Computed values

| compound | space group | case | theory | remark | result | measured |
|---|---|---|---|---|---|---|
| NaAgCl2 | P3m1 | - | PET-OMat-S (machine-learned potential) | - | formation energy from the elements -1.26 eV/atom | - |
| monoclinic WGeSn | C2/m, no. 12 | - | MACE-MPA-0 (machine-learned potential) | - | VRH shear modulus G 81.16 GPa; VRH-averaged elastic modulus E 209.3 GPa; polycrystalline Poisson's ratio ν (Hill average) 0.289; speed of sound (longitudinal, polycrystalline) 4.763 km/s; transverse sound velocity vt of the polycrystalline aggregate 2.594 km/s; Debye temperature ΘD from the average sound velocity 333.6 K | - |
| rhombohedral RuCo3 intermetallic | R-3m, no. 166 | -1% biaxial strain in the (0001) plane | DFT-PBEsol | - | lattice constant a 2.510 Å; unit cell dimension c 24.36 Å; ρ_calc 10.42 g/cm^3; ⟨dNN⟩ 2.454 Å; minimum first-shell distance around Co 2.435 Å; maximum first-shell bond length around cobalt 2.554 Å | - |
| tetragonal BaCaSn2O6 (barium calcium tin oxide) | P4/mmm, no. 123 | - | DFT-PBE | - | CBM effective mass 0.17 m0 | - |
| trigonal Cd2SSe | P3m1, no. 156 | +0.75% biaxial strain in the (11-20) plane | HSE06@PBE | - | computed lowest direct band-gap energy E_dir 1.513 eV | - |
| zinc-blende GaAs | F-43m | - | DFT-PBEsol | - | computed bandgap 0.42 eV | band gap = 1.4 eV (zincblende) |
| Mg3Sc2N4 | C2/c | - | RPBE | - | computed bandgap 1.91 eV | - |
| HgS2 | Pa-3 | - | MACE-MPA-0 (machine-learned potential) | - | atomic volume 22.9 Å^3/atom | - |
| tetragonal ThNi2Ge2 (thorium nickel germanide) | I4/mmm, no. 139 | -0.75% biaxial strain in the (001) plane | AM05 | - | electronic density of states near the Fermi level (within about 0.2 eV) 0.577 states/eV per atom; ΔE vs. the undeformed cell 1.311 meV/atom; direction-averaged in-plane stress σip (positive for tension) -1.679 GPa | - |
| cubic TiF3 (titanium fluoride) | Pm-3m, no. 221 | - | DFT-PBEsol | - | atomic volume 14.8 Å^3/atom | TiF3 (R-3c): volume = 14.53 Å³/atom (diffraction) |
| MnSe | R-3m | - | DFT-PBE | - | ρ_calc 5.655 g/cm^3; ⟨dNN⟩ 2.699 Å; lattice constant a 3.823 Å; unit cell dimension c 9.321 Å; avg. NN distance at the Se site (6 neighbors) 2.699 Å | MnSe (Fm-3m): density = 5.55 g/cm³ (288 K) |
| monoclinic InGa7Se4S4 | Cm, no. 8 | - | PBE+D3 | - | hole effective mass (harmonic mean over directions) 0.288 m0 | - |
| trigonal Nb4BPS2 | P-3m1, no. 164 | - | SevenNet-l3i5 (machine-learned potential) | - | VRH shear modulus G 62.75 GPa; VRH-averaged elastic modulus E 164.5 GPa; elastic stiffness c11 202.2 GPa; elastic stiffness c12 91.84 GPa; elastic stiffness c13 124.2 GPa; elastic stiffness c33 232.6 GPa | - |
| monoclinic NbCl5 (niobium chloride) | P2_1/c, no. 14 | - | DFT-PBE | doubtful: it includes the strain energy of another functional's geometry | ΔE relative to I4/m -80.22 meV/atom | - |
| orthorhombic Mn2Co intermetallic | Fmmm, no. 69 | - | PET-OMat-S (machine-learned potential) | - | compression modulus 186 GPa | - |
| tetragonal PdAuAg6 intermetallic | P4/mmm, no. 123 | -2% uniaxial strain along [001] | DFT (r2SCAN) | - | average transverse strain 0.906 % | - |
| Fe2GaN | P21 | +2% biaxial strain in the (010) plane | DFT-PBEsol | - | net spin moment 0.47 μB per atom | - |
| Na2LiFeF6 | P21/c | - | DFT (r2SCAN) | - | max. atomic spin moment ms 4.280 μB | - |
| hexagonal Ti3Pb intermetallic | P6_3/mmc, no. 194 | on the lattice of Ti3Sn | DFT-PBEsol | - | ⟨dNN⟩ 2.852 Å; avg. NN distance at the Pb site (12 neighbors) 2.924 Å | - |
| KI | Pm-3m | - | HSEsol | - | computed lowest direct band-gap energy E_dir 4.464 eV | KI (rocksalt, Fm-3m): band gap = 6.0 eV |
| WRe3 | Pmma | - | DFT-PBEsol | - | atomic volume 15.0 Å^3/atom | - |
| rutile HfO2 | P42/mnm | +3% biaxial strain in the (001) plane, other dimensions held | DFT-PBE | - | computed bandgap 3.82 eV | unstrained HfO2 (monoclinic, P21/c): band gap = 5.7 eV |
| rhombohedral Ge5SiN8 | R-3m, no. 166 | +3% biaxial strain in the (0001) plane, other dimensions held | DFT-PBE | doubtful | ΔE vs. the undeformed cell 29.39 meV/atom | - |
| Si2GeSn | P3m1 | -1.5% biaxial strain in the (0001) plane | DFT (r2SCAN) | - | frequency of the lowest Γ-point optical mode (negative values denote imaginary frequencies) 56.91 cm-1 | - |